Computed values

| Crystal | Space group | System | Method | Remark | Result | experimental value |
|---|---|---|---|---|---|---|
| ordered GaSe0.75S0.25 | R3m, No. 160 | +1.6% biaxial strain in the (0001) plane | GW (G0W0 from PBE) | - | calculated minimum vertical band gap 1.389 eV | - |
| BaMgZrTiO6 | F-43m | - | GGA-PBEsol | - | ρ_calc 5.104 g/cc; mean NN distance 2.138 Å; unit-cell parameter a 8.022 Å; avg. NN distance at the Mg site (12 neighbors) 2.837 Å | - |
| ZnSnS2 | - | freestanding sheet | PBEsol+D3(BJ) | doubtful | electron affinity 4.35 eV | - |
| Sn3Hf3N8 | R-3m, No. 166 | +1% biaxial strain in the (11-20) plane | GGA-PBEsol | - | unit-cell parameter a 6.433 Å; c-axis lattice parameter 15.73 Å; ρ_calc 8.946 g/cc; mean NN distance 2.125 Å; minimum first-shell distance around Hf 2.177 Å; longest Hf bond length in the first coordination shell 2.189 Å | - |
| wurtzite aluminum nitride | - | - | r²SCAN | - | V/N 10.4 Å3/atom | volume = 10.43 Å³/atom (diffraction) |
| AlTlPAs | P3m1, No. 156 | on the lattice of InAlPAs | r²SCAN | - | mean NN distance 2.462 Å; avg. NN distance at the Tl site (4 neighbors) 2.575 Å | - |
| Bi4O4SeTe | C2/m, No. 12 | - | MACE-MPA-0 (machine-learned potential) | - | lowest zone-center optical phonon frequency (negative if imaginary) 11.84 cm^-1 | - |
| Au2AgLa3O6 | C2/m, No. 12 | - | revPBE | - | calculated minimum vertical band gap 3.053 eV | - |
| ordered YSc1.5Ga0.5N3 | P3m1, No. 156 | - | r²SCAN | doubtful: it includes the strain energy of another functional's geometry | formation enthalpy -1.74 eV per atom | - |
| RuMg | P4/mmm | - | r²SCAN | without LO-TO splitting | highest phonon wavenumber at q = 0 (without LO–TO splitting) 296 cm^-1 | - |
| CuNa2LiSe2 | P-6m2, No. 187 | +1% biaxial strain in the (0001) plane | GGA-PBEsol | - | V/N 19.9 Å3/atom | - |
| simple cubic bismuth | Pm-3m, No. 221 | - | GGA-PBE | - | density of states within about 0.2 eV of the Fermi energy 0.566 states/eV per atom; ⟨vF⟩ 16.36 10⁵ m/s | - |